Within r2SCAN meta-GGA, the point defect Ga_Ge (site 2 of 2) in monoclinic PtPdGeSi in Pm, monoclinic (with 12.5% gallium) is found to have a lattice constant a of 5.671 Å, a b of 3.577 Å, a lattice parameter c of 6.154 Å, a ⟨d⟩ from the doped site to its 8 NNs of 2.677 Å and a volume change per atom of -0.299 %.
Within DFT (PBE), α′-CoFe(110) (8.0 Å thick film) is found to have a vacuum work function of 4.86 eV.
orthorhombic Ni2GaSb(100) in Pmn21, orthorhombic (3.6 Å thick film) was studied in DFT-LDA (remark: doubtful: it includes the strain energy of another functional's geometry), where its γ_surf equals 1.35 J/m2.
Within PET-OMAD-S (machine-learned potential), orthorhombic MoW2O9 in Cmmm, orthorhombic is found to have a volume per atom of 15.0 Å3/atom.
monoclinic LuScTaNbO8 in P2, monoclinic was studied in MACE-MPA-0 (machine-learned potential), where its E_f equals -3.33 eV per atom.
Within PET-OMAD-S (machine-learned potential), cubic ordered Cd0.25Hg0.75S in P-43m, cubic is found to have a volume per atom of 25.2 Å3/atom.
Within DFT (PBE), monoclinic LiAg3Br4(010) in C2/m, monoclinic (4.1 Å thick film) is found to have an E_vac − E_VBM of 6.28 eV.
Within RPBE, trigonal MgCo6Si4Ge2 in P3m1, trigonal (remark: doubtful: it includes the strain energy of another functional's geometry) is found to have a mixing enthalpy with respect to P6/mmm MgCo6Ge6 and P6/mmm MgCo6Si6 of 1.695 meV atom⁻¹.
Within r2SCAN meta-GGA, the (11-20) surface of CoCuSi4 in R-3m (7.8 Å film) (remark: doubtful) is found to have an electronic density of states near the Fermi level (within about 0.2 eV) of 0.294 states/eV per atom.
Within DFT (PBEsol), Ge substituting for Ga in Al2GaNP2 in P3m1 (1 in 4) is found to have a lattice constant a of 3.670 Å, a lattice parameter c of 8.922 Å, a ⟨d⟩ from the doped site to its 4 NNs of 2.206 Å and a volume change per atom of 0.928 %.
rhombohedral NaBiSSe(11-20) in R3m, rhombohedral (6.1 Å thick film) was studied in HSE06@PBE, where its electron affinity χ equals 3.75 eV.
Within DFT (PBE), triclinic Li2CuW2O8 in P-1, triclinic is found to have a lattice constant a of 5.092 Å, a b of 5.475 Å and a lattice parameter c of 5.972 Å. As measured, it has a = 4.962, b = 5.492, c = 5.884 Å (powder XRD, on the paper's own axes).
Within DFT (PBE), hexagonal MoRu(11-20) in P-6m2, hexagonal (6.9 Å thick film) is found to have an electronic density of states near the Fermi level (within about 0.2 eV) of 1.214 states/eV per atom.
Within PBE+D3(BJ), monoclinic Bi2Sb2Se3Te3 in Cm, monoclinic is found to have an E_f of -0.23 eV per atom.
Within DFT (PBE), MoP in P-6m2 (remark: doubtful: it includes the strain energy of another functional's geometry) is found to have an E_f of -0.68 eV per atom.
A 2D form of ordered GaTe0.5S0.5 was studied in DFT (PBE) (remark: doubtful), where its electron affinity χ equals 4.62 eV.